HSbS2 [C2/m]
functional: r2SCAN+D3(BJ)
volume: 21.0 Å³ per atom

Ga6Sb3SeS2 [C2/m]
functional: GGA-PBEsol
volume: 20.7 Å³ per atom

ZrRh2Cu [P4/mmm]
functional: r²SCAN
volume: 14.8 Å³ per atom

CuV2O6 [P-1], -1% uniaxial strain along [001]
functional: MACE-MPA-0+D3(BJ) (machine-learned potential)
volume: 12.2 Å³ per atom

TiW3CN3 [Amm2]
functional: r²SCAN
volume: 10.1 Å³ per atom

Ag2ZnSiSe4 [I-4]
functional: PET-OMAD-S (machine-learned potential)
volume: 23.5 Å³ per atom

InGaO3 II, -0.75% uniaxial strain parallel to [11-20]
functional: PET-OMat-S (machine-learned potential)
volume: 12.0 Å³ per atom
experimental value: unstrained InGaO3 (P63/mmc): volume = 11.42 Å³/atom (diffraction)

Ba2AsPS6 [R3]
functional: r2SCAN+D3(BJ)
volume: 26.0 Å³ per atom

Ta2NbIr [Fm-3m]
functional: mBEEF
volume: 16.1 Å³ per atom

InSbS2 [P4/mmm]
functional: MS-B86bl
volume: 23.5 Å³ per atom

Ti2Zn [P6_3/mmc]
functional: DFT-LDA
volume: 15.0 Å³ per atom

rock-salt magnesium selenide [Fm-3m]
functional: DFT-LDA
volume: 19.6 Å³ per atom

Pb2Sn2SeTe3 [R-3m]
functional: GGA-PBEsol
volume: 30.9 Å³ per atom

Mg4Bi2O [I4/mmm]
functional: r2SCANh
volume: 20.1 Å³ per atom

CaNiCu2 [R3m]
functional: AM05
volume: 17.1 Å³ per atom

CuSi [Immm]
functional: r²SCAN
volume: 13.8 Å³ per atom